rVV10 gives MoTaSnSe6 in P3m1 (remark: without LO-TO splitting) a maximum zone-center phonon frequency (no LO-TO splitting) of 260 1/cm.
r2SCAN meta-GGA gives CaCuO<sub>2</sub> in P4/mmm, tetragonal ([100] axis strained uniaxially by -1%) (remark: without LO-TO splitting) a maximum zone-center phonon frequency (no LO-TO splitting) of 634 1/cm. When CaCuO2 (infinite-layer, P4/mmm) is measured, the highest zone-centre phonon is 573 cm⁻¹ (film, 300 K, infrared reflectivity).
rVV10 gives Pb<sub>3</sub>SnS<sub>4</sub> in Amm2, orthorhombic (+1.6% biaxial (001) strain at constant perpendicular cell length) (remark: without LO-TO splitting) a maximum zone-center phonon frequency (no LO-TO splitting) of 236 1/cm.
GGA-PBEsol predicts that PdPtNi<sub>2</sub> in P4/mmm, tetragonal (remark: without LO-TO splitting) has a maximum zone-center phonon frequency (no LO-TO splitting) of 254 1/cm.
r2SCAN meta-GGA predicts that manganese aluminum (MnAl) in P4/mmm, tetragonal (under 15 GPa pressure) (remark: doubtful: the cell isn't fully relaxed; without LO-TO splitting) has a maximum zone-center phonon frequency (no LO-TO splitting) of 387 1/cm.
GGA-PBEsol predicts that RbGaSbH in P3m1, trigonal (remark: without LO-TO splitting) has a maximum zone-center phonon frequency (no LO-TO splitting) of 1560 1/cm.
r2SCAN meta-GGA gives Li<sub>2</sub>GaRhO<sub>4</sub> in P2/m, monoclinic (cell parameters taken from Li<sub>2</sub>InRhO<sub>4</sub>) (remark: without LO-TO splitting) a maximum zone-center phonon frequency (no LO-TO splitting) of 521 1/cm.
r2SCAN meta-GGA predicts that wurtzite cadmium selenide (biaxially strained by +2% in the (10-10) plane) (remark: without LO-TO splitting) has a maximum zone-center phonon frequency (no LO-TO splitting) of 176 1/cm.
SevenNet-0 (machine-learned potential) predicts that Sc2ZrPdPt2 in C2/c (+2% biaxial strain in the (001) plane, other dimensions held) (remark: without LO-TO splitting) has a maximum zone-center phonon frequency (no LO-TO splitting) of 179 1/cm.
CHGNet 0.3.0 (machine-learned potential) gives NaAgAl<sub>2</sub>S<sub>4</sub> in I-4, tetragonal (biaxially strained by -2% in the (001) plane) (remark: without LO-TO splitting) a maximum zone-center phonon frequency (no LO-TO splitting) of 363 1/cm.
WC predicts that TaPt<sub>2</sub> in I4/mmm, tetragonal (remark: without LO-TO splitting) has a maximum zone-center phonon frequency (no LO-TO splitting) of 185 1/cm.
PET-OMat-S (machine-learned potential) gives CaRu<sub>2</sub>P<sub>2</sub> in I4/mmm, tetragonal (remark: without LO-TO splitting) a maximum zone-center phonon frequency (no LO-TO splitting) of 360 1/cm.
DFT-LDA gives copper indium diselenide (CuInSe<sub>2</sub>) in Pm, monoclinic (under 0.5 GPa pressure) (remark: without LO-TO splitting) a maximum zone-center phonon frequency (no LO-TO splitting) of 228 1/cm. In the lab, CuInSe2 (I-42d) at ambient pressure shows a highest zone-centre phonon of 212 cm⁻¹ (unpolarised far-infrared reflectivity).
GGA-PBEsol gives AuAl<sub>3</sub>As<sub>2</sub>Se<sub>2</sub> in P-4m2, tetragonal (remark: without LO-TO splitting) a maximum zone-center phonon frequency (no LO-TO splitting) of 384 1/cm.
EAM (force field) predicts that MgPd<sub>5</sub> in Cmmm, orthorhombic (under 4.5 GPa pressure) (remark: without LO-TO splitting) has a maximum zone-center phonon frequency (no LO-TO splitting) of 367 1/cm.
PET-OMat-S (machine-learned potential) predicts that half-Heusler MnCoTe (remark: without LO-TO splitting) has a maximum zone-center phonon frequency (no LO-TO splitting) of 228 1/cm.
DFT-LDA gives Sc<sub>3</sub>SeTe<sub>2</sub> in Immm, orthorhombic (remark: without LO-TO splitting) a maximum zone-center phonon frequency (no LO-TO splitting) of 285 1/cm.
r2SCAN meta-GGA predicts that ordered Ba<sub>0.5</sub>Sr<sub>0.5</sub>SnN<sub>2</sub> in I-4, tetragonal ([110] axis strained uniaxially by +0.5%) (remark: without LO-TO splitting) has a maximum zone-center phonon frequency (no LO-TO splitting) of 675 1/cm.
HSE06 hybrid DFT gives Cd<sub>5</sub>Cu in Pmmm, orthorhombic (remark: without LO-TO splitting) a maximum zone-center phonon frequency (no LO-TO splitting) of 141 1/cm.
GGA-PBEsol predicts that Sc6AlGaN2 in Fm-3m (remark: without LO-TO splitting) has a maximum zone-center phonon frequency (no LO-TO splitting) of 528 1/cm.
PET-OMAD-S (machine-learned potential) predicts that SrRu2O6 in P-31m (+1.5% shear strain between [1-100] and [0001]) (remark: without LO-TO splitting) has a maximum zone-center phonon frequency (no LO-TO splitting) of 718 1/cm. Measurements on unstrained SrRu2O6 (layered hexagonal, Ru honeycomb, P-31m) find a highest zone-centre phonon of 632.5 cm⁻¹ (powder, 300 K, polarized Raman).
r2SCAN+D3(BJ)-ATM predicts that orthorhombic potassium niobate (sheared by +3.38% between the [001] and [100] axes) (remark: without LO-TO splitting) has a maximum zone-center phonon frequency (no LO-TO splitting) of 609 1/cm. Experiment gives unstrained KNbO3 (orthorhombic perovskite, Amm2) a highest zone-centre phonon of 602 cm⁻¹ (ceramic, 300 K, Raman scattering).
r2SCAN meta-GGA predicts that MoPt<sub>3</sub>Al<sub>2</sub> in P4/mmm, tetragonal (cell parameters taken from MoRu<sub>3</sub>Al<sub>2</sub>) (remark: without LO-TO splitting) has a maximum zone-center phonon frequency (no LO-TO splitting) of 372 1/cm.
r2SCAN meta-GGA predicts that L12 TaCo<sub>3</sub> (+1.5% biaxial (001) strain at constant perpendicular cell length) (remark: without LO-TO splitting) has a maximum zone-center phonon frequency (no LO-TO splitting) of 262 1/cm.
r2SCAN meta-GGA gives chromium diselenide (CrSe<sub>2</sub>) in Pa-3, cubic (remark: without LO-TO splitting) a maximum zone-center phonon frequency (no LO-TO splitting) of 258 1/cm.
PET-MAD-S 1.6 (machine-learned potential) predicts that Li4OBr2 in I4/mmm (+2.25% uniaxial strain along [110]) (remark: without LO-TO splitting) has a maximum zone-center phonon frequency (no LO-TO splitting) of 541 1/cm.
GGA-PBEsol predicts that Ba<sub>2</sub>AuIn<sub>3</sub> in Cm, monoclinic (biaxially strained by -1.5% in the (001) plane) (remark: without LO-TO splitting) has a maximum zone-center phonon frequency (no LO-TO splitting) of 145 1/cm.
PET-OMAD-S (machine-learned potential) gives ScPd<sub>2</sub>Ga in P4/mmm, tetragonal (remark: without LO-TO splitting) a maximum zone-center phonon frequency (no LO-TO splitting) of 265 1/cm.
rVV10 predicts that TaReS<sub>3</sub>Te in P3m1, trigonal (remark: without LO-TO splitting) has a maximum zone-center phonon frequency (no LO-TO splitting) of 378 1/cm.
GGA-PBEsol gives rock-salt SnSe in Fm-3m (remark: without LO-TO splitting) a maximum zone-center phonon frequency (no LO-TO splitting) of 39 1/cm.
GGA-PBEsol gives LaLiSTe in R-3m, rhombohedral (remark: without LO-TO splitting) a maximum zone-center phonon frequency (no LO-TO splitting) of 307 1/cm.
MACE-MPA-0 (machine-learned potential) predicts that CrCuTe<sub>4</sub> in P2/m, monoclinic (remark: without LO-TO splitting) has a maximum zone-center phonon frequency (no LO-TO splitting) of 207 1/cm.